compound  space group  system  method  remark  result  experimental value
tetragonal Cs3Au2Br  No. 123  -  DFT (PBEsol)  -  formation energy from the elements -0.7 eV/atom  -
rhombohedral LaTlSeTe(11-20) surface  No. 160  thickness t = 11.2 Å  DFT (LDA)  -  electron affinity 3.4 eV  -
CsCl-type LaAg(110) surface  -  thickness t = 8.0 Å  WC  -  computed E_g 0.0 eV  bulk LaAg (Pm-3m): band gap = 0 eV (a metal, no gap)
SnSi5  P1  neutral Si vacancy (site 1 of 10), 36-atom cell  DFT (r2SCAN)  -  mean radial shift ⟨Δr⟩ of the defect's first neighbours (negative if inward) -0.467 Å; largest displacement magnitude among host-lattice atoms 2.113 Å  -
tetragonal BaZnIn6  No. 123  neutral barium self-interstitial, 32-site supercell, all Δμ = 0 relative to the elemental phases  r²SCAN+rVV10  -  defect formation enthalpy ΔH_f 1.5 eV  -
trigonal Ru2Co(0001) surface  No. 164  thickness t = 12.6 Å  DFT (LDA)  -  magnetic moment per atom 0.2 μ_B/atom  -
hexagonal Co3Pd2  No. 194  indium on the palladium site, dopant: In, 25%  HSEsol  doubtful: the cell isn't fully relaxed  mean density of states in a window of roughly ±0.4 eV centred on E_F 0.329 states/eV per atom; spin polarisation of the electronic states near the Fermi level -28.99 %; net spin magnetisation per cell 12.92 Bohr magnetons; maximum local spin moment 2.276 Bohr magnetons  -
cubic LaNiBi(110) surface  No. 216  thickness t = 4.7 Å  rMS-RPBEl  -  computed minimum direct band gap 0.768 eV  -
rhombohedral La3PbC  No. 166  aluminum on the lead site, site fraction 1/7  r²SCAN+SOC  -  mean density of states in a window of roughly ±0.4 eV centred on E_F 0.493 states/eV per atom  -
NaZr2VF11  C2/m  -  r²SCAN+rVV10  -  maximum local spin moment 2.385 Bohr magnetons  -
cubic Ca6SiGeO2  No. 225  -  hybrid DFT (HSE06)  -  formation energy from the elements -1.6 eV/atom  -
tetragonal La2Cu3GaGe4  No. 115  neutral gallium on the germanium site (site 2 of 3), 30-site supercell, all Δμ = 0 relative to the elemental phases  PET-MAD-S 1.6 (machine-learned potential)  -  defect formation enthalpy ΔH_f -0.1 eV  -
orthorhombic MoP2  No. 36  gold on the molybdenum site, site fraction 1/12  PET-MAD-S 1.6 (machine-learned potential)  -  ΔE_sub 3.3 eV  -
hexagonal AuCu6Sn5  No. 187  manganese on the copper site (site 1 of 3), site fraction 1/18  DFT (LDA)  -  mean density of states in a window of roughly ±0.4 eV centred on E_F 0.409 states/eV per atom; spin polarisation of the electronic states near the Fermi level -9.32 %; net spin magnetisation per cell 3.077 Bohr magnetons; maximum local spin moment 2.843 Bohr magnetons  -
monoclinic BaIn2As2  No. 10  selenium on the arsenic site (site 2 of 4), site fraction 1/16  mBEEF  doubtful: it includes the strain energy of another functional's geometry  ΔE_sub -0.1 eV  -
monoclinic AgBi2F8(110) surface  No. 12  thickness t = 7.0 Å  DFT (PBEsol)  -  mean density of states in a window of roughly ±0.2 eV centred on E_F 0.427 states/eV per atom  -
rhombohedral YScAl2N4(11-20) surface  No. 160  thickness t = 7.8 Å  HISS  -  computed E_g 2.6 eV  -
cubic AuNiSb(110) surface  No. 216  thickness t = 8.5 Å  MS-B86bl  -  mean density of states in a window of roughly ±0.2 eV centred on E_F 0.551 states/eV per atom  -
LaRhGe  -  (11-20) surface slab, about 8 Å thick, orientation given in the ordered crystal's axes, with silicon in place of the outermost germanium  DFT (PBEsol)  -  mean density of states in a window of roughly ±0.2 eV centred on E_F 0.649 states/eV per atom  -
monoclinic Bi2Sb4SeTe8  No. 12  freestanding sheet, 2 monolayers  r²SCAN+D3(BJ)  -  mean nearest-neighbour (NN) spacing 3.007 Å; vertical distance between the top and bottom atoms 17.77 Å; mean layer spacing 10.37 Å  -
tetragonal Mg2YPd3  No. 123  neutral interstitial oxygen atom, calculated in a cell of 24 atoms  DFT (r2SCAN)  -  largest displacement magnitude among host-lattice atoms 0.376 Å  -
MnFe2PdNi2  P4mm  (110) surface, 3.7 Å film  DFT (PBEsol)  -  mean nearest-neighbour (NN) spacing 2.422 Å; z_max − z_min of the slab's atomic positions 2.083 Å; smallest interatomic separation 2.349 Å  -
monoclinic SrCa5Se6  No. 12  -  TM  -  computed minimum direct band gap 2.813 eV  -
triclinic NaFeSO4F  No. 2  hydrogen on the oxygen site (site 4 of 4), site fraction 1/16  mBEEF  -  net spin magnetisation per cell 1 Bohr magnetons; maximum local spin moment 3.690 Bohr magnetons  -